{"compound": "CoSi3P3", "space_group": "Cm, monoclinic", "method": "DFT (r2SCAN)", "computed least direct gap [eV]": 1.28, "lab value": "CoSi3P3 (P21): smallest direct gap 1.63 eV (powder, diffuse reflectance)"}
{"compound": "GaKH3", "space_group": "P21/c, monoclinic", "method": "hybrid DFT (HSE06)", "computed least direct gap [eV]": 4.62}
{"compound": "BeHf4Zr2Cl12", "space_group": "P-1", "method": "hybrid DFT (HSE06)", "computed least direct gap [eV]": 1.61}
{"compound": "VNa2CsS4", "space_group": "I-42m, tetragonal", "method": "hybrid DFT (HSE06)", "computed least direct gap [eV]": 2.45}